{"formula": "Li2Sr6SbAsO12", "sg": "R-3", "case": "(11-20) biaxial strain, ε = -0.8%", "xc": "PBEsol", "V/N [Å^3/atom]": 13.2}
{"formula": "LiLaIn6", "sg": "P4/mmm", "case": "+3% uniaxial strain along [110]", "xc": "PBEsol", "remark": "doubtful: the k-mesh, or the interpolation on it, may be too coarse", "E_strained − E_unstrained [meV/atom]": 2.122, "σ (uniaxial, tension positive) [GPa]": 1.292}
{"formula": "Pb2RuNbO6", "sg": "P4/mmm", "case": "fixed Ba2RuNbO6 cell", "xc": "PBE", "avg. NN distance rNN [Å]": 2.166, "mean distance between the lead site and the 12 closest atoms [Å]": 2.893}
{"formula": "silica", "sg": "P1", "xc": "PBEsol", "E_f [eV per atom]": -2.85, "measured": "SiO2 (low quartz (α-quartz), P3121): formation enthalpy -910.9 kJ/mol (298 K)"}
{"formula": "manganese telluride", "sg": "P6_3/mmc", "case": "(0001) biaxial strain, ε = -1.2%", "xc": "PBE", "electronic density of states near the Fermi level (within about 0.2 eV) [states/eV per atom]": 1.160, "average Fermi velocity [10⁵ m/s]": 2.372, "spin polarization near the Fermi level [%]": -42.59, "maximum site-projected spin moment [Bohr magnetons]": 1.924, "measured": "unstrained MnTe (NiAs type, P63/mmc): ordered moment 5 μB (for Mn)"}
{"formula": "TaPtS4", "sg": "P2/m", "xc": "r2SCAN+D3(BJ)", "lattice parameter along the a axis [Å]": 5.663, "b-axis length [Å]": 3.508, "cell length c [Å]": 5.999, "crystal density [g/cc]": 7.025, "avg. NN distance rNN [Å]": 2.422, "conventional unit cell angle β [deg]": 90.29}
{"formula": "LiGdSe2", "sg": "R-3m", "xc": "PET-OMat-S (machine-learned potential)", "V/N [Å^3/atom]": 23.9}
{"formula": "zinc blende magnesium sulfide", "case": "under uniaxial strain of -0.75% in the [111] direction", "xc": "GW (G0W0@LDA)", "calculated minimum direct band gap [eV]": 5.025}
{"formula": "SnGe2O6", "sg": "C2", "case": "+2.4% biaxial strain in the (001) plane, other dimensions held", "xc": "PBE", "remark": "doubtful", "hole effective mass (harmonic mean over directions) [m_e]": 4.503}
{"formula": "B2 CoFe", "case": "(001) biaxial strain, ε = -2%", "xc": "EAM (force field)", "E_strained − E_unstrained [meV/atom]": 3.545, "average in-plane stress (tensile positive) [GPa]": -2.424}
{"formula": "hexagonal perovskite NaBa3Ru2O9", "xc": "PBE", "remark": "not the ground state", "lattice parameter along the a axis [Å]": 5.912, "cell length c [Å]": 14.69, "crystal density [g/cc]": 5.835, "avg. NN distance rNN [Å]": 2.146, "measured": "a = 5.873, c = 14.468 Å (293 K, diffraction)"}
{"formula": "Mn2Fe2N", "sg": "Pmma", "xc": "PBEsol", "remark": "doubtful", "lattice parameter along the a axis [Å]": 5.190, "b-axis length [Å]": 3.689, "cell length c [Å]": 5.208, "crystal density [g/cc]": 7.846, "avg. NN distance rNN [Å]": 1.988, "shortest Mn–neighbor distance in the first coordination shell [Å]": 1.841}
{"formula": "ordered Mg0.5Zn0.5O", "sg": "P3m1", "case": "under uniaxial strain of +0.8% in the [0001] direction", "xc": "PBE", "remark": "without LO-TO splitting", "maximum zone-center phonon frequency (no LO-TO splitting) [1/cm]": 515}
{"formula": "AlB2N2P", "sg": "Amm2", "xc": "mBJ", "CBM effective mass [m_e]": 0.51}
{"formula": "ZrVCoSi2", "sg": "I-4m2", "xc": "SevenNet-0 (machine-learned potential)", "V/N [Å^3/atom]": 14.6}
{"formula": "ZrSnSe4", "case": "free-standing 2D crystal, ε_biax = +0.8% in plane", "xc": "PBE+SOC", "electronic density of states near the Fermi level (within about 0.2 eV) [states/eV per atom]": 0.202}